Calculated properties

[optB88-vdW] B2 AlRh (Pm-3m): Voigt-Reuss-Hill Poisson ratio ν_VRH = 0.308, longitudinal acoustic velocity (polycrystalline average) = 6.255 km s⁻¹, polycrystalline transverse sound velocity = 3.294 km s⁻¹, Debye temperature from elastic wave velocities = 460.4 K
[vdW-DF-cx] monoclinic Ge4Se3Te (Pm), (001) plane strained biaxially by -1%: atomic volume = 24 Å3/atom
[DFT-PBEsol] β-quartz SiO2, (10-10) plane strained biaxially by +3%: atomic volume = 14 Å3/atom; vs observed: unstrained SiO2 (P6222): volume 13.23 Å³/atom (diffraction)
[DFT-PBEsol] BaSrZr2O6 (Amm2), +1.5% biaxial strain in the (001) plane: calculated band-gap energy = 3.1 eV